Task: estimate the hybrid DFT (HSE06) result for LaKGeSe4 [P2_1].
Answer: calculated direct gap E_g^dir 2.59 eV

Task: estimate the r2SCAN+rVV10 result for SnTiF8 [P2/c].
Answer: heat of formation -3.13 eV/atom

Task: estimate the hybrid DFT (HSE06) result for AlSc3O6 [Pna2_1].
Answer: heat of formation -3.54 eV/atom

Q: What does r2SCAN+rVV10 give for NbCr2YS6 [R-3]?
A: The maximum local moment m_max is 2.93 μB, the μ_0M is 0.46 T and the energy by which FM order is favored over the best competing order is 22 meV per magnetic atom.

Task: estimate the DFT (r2SCAN) result for WLuO2 [Fm-3m].
Answer: mass per unit volume 14.13 g/cm³, E_hull (compound itself excluded from the hull) 1845 meV per atom, cohesive energy of the solid 5.50 eV/atom and DOS at E_F 0.35 per eV per atom

Q: What does hybrid DFT (HSE06) give for SnRbClF2 [Cmc2_1]?
A: The calculated energy gap is 5.04 eV.

Task: estimate the r2SCAN+rVV10 result for CaPbP2Se6 [P21].
Answer: volume per atom 25.4 Å^3/atom

Task: estimate the optB86b-vdW result for ThNBr [P4/nmm].
Answer: volume per atom 21.1 Å^3/atom

Q: What does DFT (r2SCAN) give for Ti2NaO4 [I-4m2]?
A: The volume per atom is 10.9 Å^3/atom.
Experiment gives Ti2NaO4 (Pnma) a volume of 10.51 Å³/atom (diffraction).

Q: What does r2SCAN+U give for Li8V9O40As7 [P1]?
A: The mass per unit volume is 3.84 g/cm³ and the E_hull (compound itself excluded from the hull) is 13 meV per atom.

Q: What does DFT (r2SCAN) give for CaH(NH2) [Pmmn]?
A: The calculated direct gap E_g^dir is 3.57 eV.

Q: What does DFT (r2SCAN) give for WVC [P3m1]?
A: The mass per unit volume is 11.77 g/cm³, the E_hull (compound itself excluded from the hull) is 91 meV per atom, the cohesive energy of the solid is 7.08 eV/atom and the DOS at E_F is 0.45 per eV per atom.

Task: estimate the DFT (r2SCAN) result for BeNiHfB3 [Amm2].
Answer: compression modulus 220 GPa

Q: What does spin-polarised G0W0@HSE06 (with PBE+U's spin-orbit coupling added) give for MnLiRbO2 [Amm2] (start: HSE06)?
A: The G0W0(HSE06) quasiparticle gap including SOC is 2.62 eV, the energy separation between spin-up and spin-down conduction band minima from one-shot GW on HSE06 with spin-orbit interaction is 0.00 eV and the E(lowest empty d) − E_CBM (G₀W₀/HSE06 + SOC) is 1.81 eV.

Q: What does r2SCAN+rVV10 give for MnOF [Cmmm]?
A: The heat of formation is -2.48 eV/atom.

Q: What does DFT (r2SCAN) give for Cr4Na3O8 [C2/m] (remark: the magnetic order is undecided)?
A: The maximum local moment m_max is 2.31 μB, the μ_0M is 0.80 T, the absolute value of the spin polarization at E_F is 100 % and the energy by which FM order is favored over the best competing order is 0.0 meV per magnetic atom.

Task: estimate the DFT (r2SCAN) result for ZrGe2 [Cmcm].
Answer: mass per unit volume 7.17 g/cm³, E_hull (compound itself excluded from the hull) -43 meV per atom, cohesive energy of the solid 5.11 eV/atom and DOS at E_F 0.26 per eV per atom

Q: What does r2SCAN+rVV10 give for diboron trioxide [P6_3/mcm] (no spin)?
A: The mass per unit volume is 1.75 g/cm³ and the cohesive energy of the solid is 6.74 eV/atom.
Measurements on B2O3 (amorphous, vitreous) find a density of 1.8766 g/cm³ (273 K). Measurements on B2O3 (phase not stated) find a cohesive energy of 754.43 kcal/mol (single crystal, atomization enthalpy at 298.15 K).

Task: estimate the DFT (r2SCAN) result for UScBa2O6 [Fm-3m] (remark: the magnetic order is undecided).
Answer: magnetization M 0.10 Bohr magnetons per atom

Task: estimate the DFT (r2SCAN) result for CdHf2N [P6_3/mmc].
Answer: compression modulus 144 GPa

Task: estimate the r2SCAN+U result for high-temperature clinopyroxene CrLiSi2O6.
Answer: volume per atom 10.2 Å^3/atom
In experiments on it, the volume is 10.15 Å³/atom (335 K, diffraction).

Q: What does DFT (r2SCAN) give for NiUSi [Pnma]?
A: The volume per atom is 16.9 Å^3/atom.

Task: estimate the DFT (PBE) result for L12 Pt3V.
Answer: heat of formation -0.44 eV/atom
Experiment gives Pt3V (I4/mmm) a formation enthalpy of -110 kJ/mol (direct synthesis calorimetry at 1473 K).

Task: estimate the r2SCAN+D4 result for PtTe2Cl6 [P-1].
Answer: magnetization M 0.00 Bohr magnetons per atom

Task: estimate the r2SCAN+U result for MnCuF4 [P2/c].
Answer: mass per unit volume 4.48 g/cm³ and E_hull (compound itself excluded from the hull) 5 meV per atom

Q: What does r2SCAN+U fit to orders, Monte Carlo give for CrNiLa2O6 [P2_1/c]?
A: The Curie temperature from energy mapping is 77 K.

Task: estimate the hybrid DFT (HSE06) result for P2O2F4 [P-1].
Answer: calculated direct gap E_g^dir 7.14 eV

Task: estimate the r2SCAN+U result for CrTiO3 [Pnma].
Answer: heat of formation -2.69 eV/atom

Task: estimate the hybrid DFT (HSE06) result for strontium gallium tantalate [I4/m].
Answer: heat of formation -2.86 eV/atom

Task: estimate the DFT (PBE) result for CaZn2 [I41/amd].
Answer: volume per atom 22.8 Å^3/atom

Task: estimate the DFT (r2SCAN) result for digallium tetrabromide [Pnna].
Answer: ion-clamped dielectric constant (r²SCAN) 4.01

Task: estimate the DFT (r2SCAN) result for GaCo3Fe4 [Im-3m].
Answer: volume per atom 11.9 Å^3/atom